First-principles data

rhombohedral Li24RuNb7O32 in #160 was studied in r²SCAN, where its cell volume per atom equals 9.2 Å^3/atom.

Within HSE, monoclinic In24RhAs7Se24 in #8 is found to have a computed bandgap energy of 1.12 eV.

Ti3VMo in C2/m was studied in r²SCAN, where its computed bandgap energy equals 0.00 eV.

Within r²SCAN, Pt8Ga7Sn8Te in F-43m is found to have a heat of formation of -0.49 eV per atom.

monoclinic TlCu3Se2 in #12 was studied in HSE, where its computed min. direct gap equals 0.92 eV and its computed energy gap including spin-orbit interaction equals 0.62 eV.

Within r²SCAN, the (1 0 1) face of orthorhombic TiTaSi in #70 is found to have a surface energy of 2.53 J m⁻².

Within HSE, BaBi2O4 in C2/m is found to have a computed bandgap energy of 3.78 eV.

rhombohedral ScFe3Co8Ga4 in #166 was studied in r²SCAN, where its net spin moment equals 0.99 μB/atom.

When KInSe2 (C2/c) is measured, the band gap is 2.71 eV (film, UV/visible spectroscopy). tetragonal KInSe2 in #140 was studied in HSE, where its computed bandgap energy equals 2.67 eV.

cubic Tl6PbI8 in #225 was studied in r2SCAN+rVV10, where its heat of formation equals -0.70 eV per atom.

The (1 5 0) face of orthorhombic Ca2Zn5Si in #63 was studied in r²SCAN, where its vacuum work function equals 3.63 eV.

Lu2In in P63/mmc was studied in r2SCAN+rVV10 (remark: the magnetic order is undecided), where its maximum on-site magnetic moment equals 0.14 Bohr magnetons, its saturation magnetic polarisation J_s equals 0.06 T, its magnitude of the spin polarization at the Fermi level equals 37 % and its E(lowest non-FM order) − E(FM) equals 1 meV per magnetic atom.